First-principles data

MnB4 (space group Pnnm, orthorhombic), [100] axis strained uniaxially by +1.5% / PBEsol / V/N: 7.2 Å3/atom; vs lab value: unstrained MnB4 (C2/m): volume 7.33 Å³/atom (diffraction)
ZrMoSiC3 (space group P3m1, trigonal) / r²SCAN / V/N: 13.2 Å3/atom